r2SCAN gives Na2Mg2AsP in P-4m2 (on the lattice of Na2Cd2AsP) a CBM effective mass of 0.15 m_0.

PBEsol gives tetragonal TiAu2 in I4/mmm, tetragonal (ε_biax = -0.75% in the (110) plane) a calculated energy gap of 0.00 eV.

HSE06 predicts that trigonal Sn3Ti2SSe9 in P3m1, trigonal (in the Sn3Zr2SSe9 lattice) has a calculated energy gap of 0.83 eV.

mTASK gives orthorhombic C5H3I2N in Fmm2, orthorhombic (under uniaxial strain of +0.75% in the [100] direction) a calculated energy gap of 4.37 eV.

r2SCAN predicts that orthorhombic CaCu4SbAs in Cmmm, orthorhombic has an a of 10.64 Å, a lattice constant b of 10.99 Å, a unit-cell edge length c of 4.032 Å, a mass density of 6.915 g/cm^3, an average nearest-neighbor distance of 2.578 Å and a shortest Cu–neighbor distance in the first coordination shell of 2.447 Å.

PET-MAD-S 1.6 (machine-learned potential) predicts that tetragonal TiW2Re4 in I4mm, tetragonal has a G_VRH of 91.52 GPa, a Hill Young's modulus EH of 242.7 GPa, a C11 of 329.3 GPa, a C12 of 183.1 GPa, a C13 of 189.6 GPa and a C33 of 311.6 GPa.

PBEsol predicts that Li2LaYS4 in I-4m2 has a heat of formation of -1.87 eV atom⁻¹.

PBEsol predicts that rhombohedral MgAlInHfO6 in R3, rhombohedral has an atomic volume of 11.0 Å³/atom.

PET-OMat-S (machine-learned potential) gives orthorhombic CrTi2HfN4 in Cmmm, orthorhombic (under uniaxial strain of +1% in the [010] direction) an atomic volume of 10.0 Å³/atom.

PET-MAD-S 1.6 (machine-learned potential) predicts that tetragonal Ba2IrRhTa2F2 in P-4m2, tetragonal has a lowest zone-center optical phonon frequency (negative if imaginary) of -114.3 1/cm.

HSE06+D3 gives monoclinic C2H4P4 in Cc, monoclinic an a of 5.971 Å, a lattice constant b of 14.62 Å, a unit-cell edge length c of 8.215 Å, a mass density of 1.423 g/cm^3, an average nearest-neighbor distance of 1.454 Å and a conventional-cell β of 98.52 °.

r2SCAN gives Ti3Al in P63/mmc (+2.4% biaxial strain in the (10-10) plane) an atomic volume of 17.1 Å³/atom. In the lab, unstrained Ti3Al (P63/mmc) shows a volume of 16.72 Å³/atom (300 K, diffraction).

r2SCAN0 predicts that rhombohedral LaScAl2O6 in R32, rhombohedral has a calculated energy gap of 6.72 eV.

r2SCAN gives HfV2Te4 in Cm an atomic volume of 26.1 Å³/atom.

r2SCAN gives rhombohedral In3Al2P4As in R3m, rhombohedral an atomic volume of 24.0 Å³/atom.

AM05 predicts that orthorhombic Zr3Ge4 in Cmcm, orthorhombic (ε_biax = +2% in the (100) plane) has a calculated energy gap of 0.00 eV.